Calculated properties

formula  symmetry  case  experimental value  method  volume per atom [Å³/atom]
ordered Ta0.5Nb0.5W  P2/m  -  -  PET-MAD-S 1.6 (machine-learned potential)  16.9
Sc6InN7  R-3m  +3% biaxial strain in the (0001) plane  -  PET-MAD-S 1.6 (machine-learned potential)  12.0
cubic perovskite AlLaO3  -  +2% uniaxial strain along [110]  unstrained AlLaO3 (Pm-3m): volume 11.11 Å³/atom (diffraction)  r2SCAN meta-GGA  11.0
MnFeNi6  P4/mmm  -0.8% biaxial strain in the (001) plane  -  DFT-LDA  10.2
Pd3AgCu2Sn2  Pm  +0.8% biaxial strain in the (001) plane  -  WC  15.8
Pd4SiGe  P-6m2  -  -  MACE-MPA-0 (machine-learned potential)  14.9
NbRu  R-3m  -  NbRu (P4/mmm): volume 15.21 Å³/atom (diffraction)  r2SCAN meta-GGA  15.8
BiSb3SeTe5  Cm  -1.5% biaxial strain in the (100) plane  -  PBE+D3(BJ)  30.7
Ba4Sb3  I-43d  -  -  SevenNet-0 (machine-learned potential)  42.4
GdYAl4  F-43m  -  -  PET-OMat-S (machine-learned potential)  20.5
CoMo  Pm-3m  -  -  PET-OMat-S (machine-learned potential)  13.5
HfTi3C4  C2/m  -  -  DFT (PBE)  10.8
IrCoCu4Al6  P2/m  -  -  DFT (PBEsol)  13.5
ordered Ge0.7Si0.3  R3m  -  -  PET-OMAD-S (machine-learned potential)  21.8
ordered HfS1.25Se0.25Te0.5  P3m1  -  -  rev-vdW-DF2  24.1
SnGeSi2O8  Imm2  at 5 GPa  -  rigid-ion Morse (force field)  9.4
Sn2N2S  P6_3/mmc  -  -  r2SCAN meta-GGA  15.0
Zn3S2Se  I-4m2  -0.5% biaxial strain in the (001) plane  -  PET-OMAD-S (machine-learned potential)  20.1
anatase titanium dioxide  I4_1/amd  at 2 GPa  TiO2 (I41/amd) at ambient pressure: volume 11.36 Å³/atom (diffraction)  Buckingham (force field)  11.2
Se5O  C2  -  -  MACE-MPA-0+D3(BJ) (machine-learned potential)  26.8
CrIr3Si4  R3  -  -  DFT (PBEsol)  13.1
K2NaAlF6 (dipotassium sodium hexafluoroaluminate)  Fm-3m  +2% biaxial strain in the (111) plane  unstrained K2NaAlF6 (Fm-3m): volume 13.36 Å³/atom (diffraction)  DFT (PBE)  14.6
Na2MnCoAs2  P-4m2  -  -  PET-OMat-S (machine-learned potential)  18.3
Pb2CGe  P-4m2  -  -  r2SCAN meta-GGA  25.3